According to DFT-PBEsol, a substitutional Na impurity at the Ba site in Ba2H3NO6 (No. 189) (1 in 4) (remark: doubtful: a reported test of magnetic order or of stability may not show what is said of it) has a calculated width of the largest electronic gap close to EF of 2.756 eV. At the DFT (LDA) level, a substitutional Sn impurity at the Si site (next to 1 Co and 3 Ni) in CoNi3Si8 (No. 47) (1 in 16) shows a N(E) within ~0.4 eV of EF of 0.234 states/eV per atom. According to BLYP, KNi2Se2 (No. 139) has a cell volume per atom of 22 Å3/atom. When KNi2Se2 (I4/mmm) is measured, the volume is 20.49 Å³/atom (diffraction). According to revPBE+D3(BJ), a two-dimensional structure of CuSnO2 (No. 99) (1 layer) has a cleaving energy of 0.6 J m-2. According to PW91, ordered In0.5Ga0.5Bi(11-20) surface (No. 166) (4.3 Å film) (remark: doubtful) has a N(E) within ~0.2 eV of EF of 0.434 states/eV per atom. According to DFT-PBE, bcc potassium metal(110) surface (3.7 Å film) (remark: doubtful: the k-mesh, or the interpolation on it, may be too coarse) has an E_vac − EF of 2.5 eV. As measured, the (110) surface of K (Im-3m) has a work function of 2.39 eV (single crystal, (110) face). According to DFT-PBEsol, AlB2-type titanium diboride has a cell volume per atom of 8 Å3/atom. Experiment gives it a volume of 8.59 Å³/atom (diffraction). According to PBE+D3(BJ), a two-dimensional structure of SnNb2S6 (No. 12) (2 layers) has a N(E) within ~0.2 eV of EF of 0.238 states/eV per atom. At the DFT-PBE level, TiCoSi(10-10) surface (No. 189) (5.2 Å film) shows a surface energy σ of 2.8 J m-2. At the DFT-PBE level, the (11-20) surface of L11 PtCu (R-3m) (8.2 Å film) shows a surface energy σ of 1.9 J m-2. At the DFT (LDA) level, a substitutional Bi impurity at the Sn site in NbSnTe4 (No. 10) (1 in 4) (remark: doubtful: it includes the strain energy of another functional's geometry) shows a ΔE_sub of 0.3 eV. At the DFT-PBEsol level, ordered Ta0.5Nb0.5Ru(110) surface (No. 123) (6.4 Å film) shows a surface energy σ of 2.6 J m-2. According to HSE06@PBE, a sheet of InGa3Se4 (P21/m) (3 layers) has a calculated electronic band gap of 1.8 eV. According to DFT-r2SCAN, Li3Au2F5 (No. 71) has a N(E) within ~0.4 eV of EF of 0.200 states/eV per atom. According to PBE+D3(BJ), Hf2SSe2Te (No. 6) has a N(E) within ~0.4 eV of EF of 0.143 states/eV per atom. At the HSEsol level, a two-dimensional structure of BiSbSTe2 (remark: doubtful) shows an E_vac − E_VBM of 5.2 eV. According to PBE+D3(BJ), a neutral Te-on-S antisite (site 3 of 3) in MoVS3Te (P3m1) (24-atom cell) has a N(E) within ~0.4 eV of EF of 0.394 states/eV per atom, a spin polarization P close to the Fermi level of -19.08 %, a cell spin magnetic moment of 2.262 μ_B and a largest local magnetic moment (spin contribution) of 0.626 μ_B. At the SevenNet-l3i5 (machine-learned potential) level, PrFe2GaSb(100) surface (No. 107) (4.1 Å film) shows a surface energy σ of 1.0 J m-2. According to DFT-PBE, a two-dimensional structure of tungsten disulphide has an electron affinity (EA) of 3.6 eV. At the DFT-PBEsol level, a (001)-oriented slab of calcium chloride (about 10 Å thick, with Mg for the outermost Ca) shows an electron affinity (EA) of 2.5 eV. According to DFT-PBE, HfZr2N3 (No. 164) has a unit-cell parameter a of 3.178 Å and a unit-cell parameter c of 16.44 Å. According to r2SCAN+D3(BJ), a two-dimensional structure of ordered InSe0.5S0.5 (No. 186) (1 layer) (remark: doubtful) has an electron affinity (EA) of 4.4 eV. At the SevenNet-0 (machine-learned potential) level, a neutral S vacancy defect in antifluorite lithium sulphide (48-atom cell, S-rich) shows a formation energy E_f of 3.7 eV. At the PBE+D3 level, a neutral S vacancy (site 2 of 2) in GeSSe (P3m1) (24-atom cell, from the pure elements) shows a formation energy E_f of 1.0 eV.